We ran HSE06@PBE on GaAlTeO6 in P-421m and found that its theoretical smallest direct gap is 3.002 eV.
When the point defect V_Sb[0] (next to 1 Al, 1 Ga and 2 In) in In4GaAlSb6 in Pm, #6 (24-atom supercell, referenced to the pure elements) is calculated with r2SCAN, the formation energy is 2.8 eV.
We ran PET-MAD-S 1.6+D3(BJ) (machine-learned potential) on antimony sulfide (Sb2S3) in R-3m, #166 and found that its volume is 24 Å³ per atom. When Sb2S3 (Pnma) is measured, the volume is 24.25 Å³/atom (diffraction).
We ran SCAN on the (11-20) face of CuPt-ordered GaP0.5As0.5 (3.9 Å slab) and found that its electron affinity is 3.7 eV.
When the (001) face of SrCaSi in Pnma, #62 (9.0 Å slab) is calculated with PBEsol, the ionization potential is 2.5 eV.
When the point defect F_O (2-fold site) in auric oxide (Au2O3) in Fdd2, #43 (1-in-18 replacement) is calculated with SevenNet-0 (machine-learned potential), the substitution energy is -1.3 eV.
When the (11-20) face of ordered Ta0.5Nb0.5N in P-6m2, #187 (5.9 Å slab) is calculated with PET-OMAD-S (machine-learned potential), the surface energy is 2.9 J/m².
When an atomically thin sheet of Ge4STe2Se is calculated with PBEsol, the electron affinity is 3.4 eV.
When Cd6SeS5 in Cm, #8 is calculated with r2SCAN, the hole mass (harmonic mean over directions) is 0.332 m_e, the highest zone-centre vibration of the computed cell is 290.6 cm⁻¹ and the energy of mixing from CdSe and CdS in the F-43m structure is 2.446 meV/atom.
When an atomically thin sheet of In4Te2SeS is calculated with LDA (remark: doubtful: it includes the strain energy of another functional's geometry), the energy of mixing from In4Se3S and In4Te3S as such sheets is 0.012 meV/atom.
When the (001) face of fcc platinum (9.9 Å slab) is calculated with EAM (force field), the surface energy is 2.2 J/m². Experiment gives Pt (Fm-3m) a mean surface energy of 2.28 J/m² (polycrystal).
When B1 calcium selenide is calculated with PBEsol, the longitudinal speed of sound in a polycrystal is 5.023 km/s, the transverse speed of sound in a polycrystal is 2.983 km/s and the elastic Debye temperature is 334.8 K.
When the point defect V_P[0] in PtPBr in P3m1, #156 (supercell of 27 atoms) is calculated with optB88-vdW, the density of states within about 0.4 eV of the Fermi level is 0.350 states/eV per atom.
When the point defect V_Ir[0] in rutile iridium oxide (supercell of 24 atoms) is calculated with BLYP, the density of states within about 0.4 eV of the Fermi level is 0.572 states/eV per atom.
When the point defect V_N[0] (site 4 of 4) in GeSi2N4 in P21/m, #11 (supercell of 28 atoms) is calculated with HSE06+D3(BJ), the theoretical widest gap near the Fermi level is 1.903 eV and the theoretical gap between filled and empty levels is 0.000 eV.
We ran HSEsol on In2GaAl2N5 in R3m and found that its theoretical widest gap near the Fermi level is 1.807 eV and its theoretical gap between filled and empty levels is 1.807 eV.
We ran HSE06@PBE on the (110) face of thortveitite-type cadmium pyroarsenate (5.5 Å slab) and found that its electron affinity is 5.0 eV.
We ran PBEsol+D3 on the (10-10) face of lonsdaleite germanium (13.8 Å layer with hydrogen surface passivation) and found that its electron affinity is 3.7 eV.
We ran PBE on ordered Sn0.25Si0.25Ge0.5 in R3m, #160 (remark: doubtful) and found that its density of states within about 0.2 eV of the Fermi level is 0.046 states/eV per atom.
We ran PBEsol on Al3InGaAs5 in Pm and found that its formation energy is -0.3 eV per atom.
When Cu2NI in C2 is calculated with RPBE, the density of states within about 0.2 eV of the Fermi level is 0.797 states/eV per atom and the mean Fermi velocity is 2.992 10⁵ m/s.
When zinc-blende gallium phosphide in F-43m, #216 is calculated with HSE06@PBE, the theoretical smallest direct gap is 2.450 eV. Experiment gives it a smallest direct gap of 2.78 eV (zincblende, 300 K, at zone centre).
We ran PBEsol on a neutral Si-on-C antisite (next to 4 V) in VSiC2 in P3m1 (32-atom cell, from the pure elements) (remark: doubtful: it includes the strain energy of another functional's geometry) and found that its formation energy is 2.1 eV.
When a neutral O interstitial in Si in R-3m (under -2% of biaxial strain in the (111) plane, 32-atom cell) is calculated with PW91, the theoretical widest gap near the Fermi level is 0.541 eV and the theoretical gap between filled and empty levels is 0.541 eV. When undoped Si (Fd-3m) is measured, the band gap is 1.11 eV (300 K).
We ran HSE06@PBE on BaAg2ZrO4 in C2/m and found that its theoretical band gap is 3.4 eV.
When Y2Sc2AlN5 in R3m, #160 is calculated with PBEsol, the lattice constant a is 3.231 Å and the lattice constant c is 39.28 Å.
We ran PBE+D3(BJ) on a sheet of Hf2ZrTiS8 in C2/m (1 layer) and found that its hole mass (harmonic mean over directions) is 0.227 m_e.
When the (111) face of strontiofluorite (strontium fluoride) (10.1 Å slab) is calculated with PBE, the electron affinity is 1.4 eV.
We ran PBE on the point defect P_Te (site 3 of 5) in As2Sb2SeTe5 in Cm, #8 (1-in-15 replacement) (remark: doubtful) and found that its net spin moment of the cell is 0.297 μB and its largest spin moment on one atom is 0.019 μB.
We ran LAK on the point defect Sb_Pt[0] in half-Heusler MgPtSb in F-43m, #216 (supercell of 24 atoms) and found that its density of states within about 0.4 eV of the Fermi level is 0.260 states/eV per atom.
We ran PET-OMat-S (machine-learned potential) on CsRbGa2S4 in C2, #5 and found that its energy of mixing from CsGaS2 and RbGaS2 in the C2/c structure is 3.716 meV/atom.
When the (10-10) face of 2H-silicon carbide in P63mc, #186 (5.3 Å layer with hydrogen surface passivation) is calculated with LDA (remark: doubtful: it includes the strain energy of another functional's geometry), the surface energy relative to the bulk and H2 molecules is -0.100 J/m².